{"compound": "rhombohedral RbBiIn2I6", "space_group": "No. 146", "method": "r2SCAN", "cell volume per atom [Å3/atom]": 49}
{"compound": "tungstenite (WS2)", "space_group": "No. 194", "system": "+2.25% shear deformation between [0001] and [1-100]", "method": "rVV10", "lowest optical phonon frequency at Γ (imaginary shown as negative) [cm-1]": 22.79}
{"compound": "triclinic Ta4W4TiRu", "space_group": "No. 2", "method": "MS-PBEl", "ΔEf [eV atom⁻¹]": -0.1}
{"compound": "hexagonal Zr3Ru2NiGa3", "space_group": "No. 189", "method": "LDA", "calculated bandgap [eV]": 0.0}
{"compound": "β′-MoO3", "space_group": "P21/c", "system": "+2% biaxial strain in the (001) plane, other dimensions held", "method": "HSE06", "calculated bandgap [eV]": 2.3, "measured": "unstrained MoO3 (Pnma): band gap 2.9 eV"}
{"compound": "rhombohedral Na2CaGeCl6", "space_group": "No. 146", "system": "(0001)-plane biaxial strain: -0.75%", "method": "PBEsol", "calculated lowest direct bandgap [eV]": 4.024}
{"compound": "tetragonal CaMg2Pt2", "space_group": "No. 139", "method": "PBEsol", "incompressibility [GPa]": 80}
{"compound": "orthorhombic ZrNi5", "space_group": "No. 65", "system": "uniaxial strain ∥ [010]: +0.8%", "method": "EAM (force field)", "lowest optical phonon frequency at Γ (imaginary shown as negative) [cm-1]": 129.2}
{"compound": "CuAu-ordered Ga0.5Al0.5N", "space_group": "No. 115", "system": "pressure: 3 GPa", "method": "WC", "cell volume per atom [Å3/atom]": 11}
{"compound": "orthorhombic K3BiSe4", "space_group": "No. 65", "method": "r2SCAN", "incompressibility [GPa]": 24}
{"compound": "sinoite (Si2N2O)", "system": "+2.25% shear deformation between [001] and [100]", "method": "PBEsol", "energy relative to the unstrained structure [meV per atom]": 1.093, "τ [GPa]": 1.293}
{"compound": "SrCu2Al", "space_group": "P63/mmc", "method": "PBEsol", "incompressibility [GPa]": 58}
{"compound": "cubic CoInSb", "space_group": "No. 216", "method": "PBEsol", "incompressibility [GPa]": 106}
{"compound": "orthorhombic ordered PbSe0.75Te0.25", "space_group": "No. 44", "method": "PBEsol", "lowest optical phonon frequency at Γ (imaginary shown as negative) [cm-1]": 16.69}
{"compound": "trigonal B6NP5", "space_group": "No. 156", "method": "PBEsol", "hole conductivity effective mass (directional harmonic mean) [m₀]": 0.347, "modulus of rigidity (Hill average) [GPa]": 139.2, "modulus of elasticity (Hill average) [GPa]": 332.6, "elastic tensor component C11 [GPa]": 350.2, "elastic tensor component C12 [GPa]": 126.5}
{"compound": "rhombohedral GaAl2BAs4", "space_group": "No. 160", "method": "r2SCAN+SOC", "ΔEf [eV atom⁻¹]": -0.3}
{"compound": "triclinic ordered Si0.5Ge1.5N2O", "space_group": "No. 1", "method": "PBEsol", "polycrystalline longitudinal sound velocity [km s⁻¹]": 6.862, "transverse acoustic velocity vT in polycrystalline form [km s⁻¹]": 3.986, "elastic Debye temperature θD [K]": 562.9}
{"compound": "Mg3Hf4Zr2", "space_group": "P-1", "system": "at 2 GPa", "method": "PBEsol", "near-Fermi-level density of states (DOS, window half-width ≈ 0.2 eV) [states/eV per atom]": 0.599}
{"compound": "rhombohedral Ga2Al2BSb5", "space_group": "No. 160", "method": "PET-OMAD-S (machine-learned potential)", "ΔEf [eV atom⁻¹]": 0.1}
{"compound": "cubic NbSi", "space_group": "No. 198", "method": "r2SCAN", "near-Fermi-level density of states (DOS, window half-width ≈ 0.2 eV) [states/eV per atom]": 0.450, "energy per atom referenced to the Cmcm structure [meV per atom]": 135.7}
{"compound": "LiRb2TeF", "space_group": "P4/mmm", "method": "HSE06", "calculated lowest direct bandgap [eV]": 1.651}
{"compound": "rhombohedral Cd2HgCu2S5", "space_group": "No. 160", "method": "r2SCAN+D3(BJ)+SOC", "ΔEf [eV atom⁻¹]": -0.4}
{"compound": "CdO", "space_group": "R3m", "method": "r2SCAN", "cell volume per atom [Å3/atom]": 16, "measured": "CdO (Fm-3m): volume 12.94 Å³/atom (diffraction)"}
{"compound": "c-BN", "method": "r2SCAN", "lattice parameter a [Å]": 3.613, "D_calc [g/cm³]": 3.494, "mean NN distance [Å]": 1.565, "shortest N–neighbor distance in the first coordination shell [Å]": 1.565, "longest N–neighbour distance in the first coordination sphere [Å]": 1.565, "measured": "a = 3.615 Å (cubic (fcc)), density 3.487 g/cm³ (c-BN, 298 K)"}